Formula  Symmetry  Method  Volume [Å3/atom]  lab value
MgCu2  I41/amd  MACE-MPA-0 (machine-learned potential)  14.6  MgCu2 (Fd-3m): volume 14.42 Å³/atom (diffraction)
Te8S  C2, No. 5  DFT-PBEsol  30.7  -
In5GaAs6  Cm, No. 8  PET-OMat-S (machine-learned potential)  28.6  -
hawleyite (cadmium sulphide)  -  DFT-PBEsol  24.7  volume 24.81 Å³/atom (diffraction)